Simulation summary

| crystal | space group | system | method | computed Eg^dir [eV] | measured |
|---|---|---|---|---|---|
| hexagonal molybdenum ditelluride | - | - | r²SCAN0 | 2.181 | smallest direct gap 1.06 eV (roughly, as the A exciton's energy, at an unstated temperature, by spectroscopic ellipsometry, on exfoliated multilayer flakes) |
| CuAl2AsTe2 | I-4m2 | - | DD-r²SCANH | 1.858 | - |
| barium tin zirconium oxide BaSnZr₂O₆ | Imm2, No. 44 | - | HSE12 | 4.411 | - |
| cinnabar cadmium telluride | - | (101̄0) biaxial strain, ε∥ = +2.4%, ε⊥ = 0 | r2SCAN | 0.593 | unstrained CdTe (cubic, F-43m): band gap 1.44 eV (direct) |